Computed values

formula	space group	case	theory	remark	result	lab value
Mg2 N4 Si1 Sn1	I4̄	at 8 GPa	PET-OMat-S+D3(BJ) (machine-learned potential)	-	V/N 11.6 A^3/atom	-
S1 Se3 Ta1 W1	P3m1	(0001) plane strained biaxially by -0.75%	revPBE	-	computed energy band gap 0.00 eV	-
Ga3 La1 Li1	I4̄m2	-	DFT (LDA)	-	volumetric mass density 6.284 g/cm³; mean distance to the closest neighbouring atom 2.643 Å; a-axis lattice constant 4.207 Å; cell parameter along the c axis 10.60 Å; Li-site bond length averaged over the 4 nearest neighbours 2.538 Å	-
O1 Rb1 Tl1	P4/nmm	-	DFT-PBEsol	-	volumetric mass density 5.471 g/cm³; mean distance to the closest neighbouring atom 2.316 Å; a-axis lattice constant 5.076 Å; cell parameter along the c axis 7.207 Å; average Tl-site bond length (first coordination sphere) 2.077 Å	-
defect chalcopyrite CdGa2Te4	I-4	-	PBE0@PBE	-	computed energy band gap 2.38 eV	-
Mo1 S1 Se1	C2/m	-	PBE+D3(BJ)	-	V/N 18.6 A^3/atom	-
Cs2 F6 Sn1	Fm3̄m	-	DFT-PBEsol	-	formation energy per atom -2.77 eV/atom	-
Lu1 O7 Si2 Y1	C2/c	-	DFT (r2SCAN)	-	formation energy per atom -3.54 eV/atom	-
Mn1 O3 Sr1	I4/mcm	-	PET-OMat-S (machine-learned potential)	-	V/N 11.7 A^3/atom	Mn1 O3 Sr1 (P63/mmc): volume = 11.64 Å³/atom (diffraction)
Pd2 Se3 Te1	P2₁	(010) plane strained biaxially by +2.4%	DFT-PBE	-	D(E) averaged from about 0.4 eV below to about 0.4 eV above EF 0.553 states/eV per atom	-
Ge1 Ir1 Ni1 Si1	Pm	-	DFT (LDA)	doubtful: it includes the strain energy of another functional's geometry	formation energy per atom -0.51 eV/atom	-
Ag1 Br4 Sb1	P3m1	-	PBE+D3(BJ)	-	minimum optical phonon frequency ω_min at the Γ point (imaginary modes negative) 21.38 cm⁻¹	-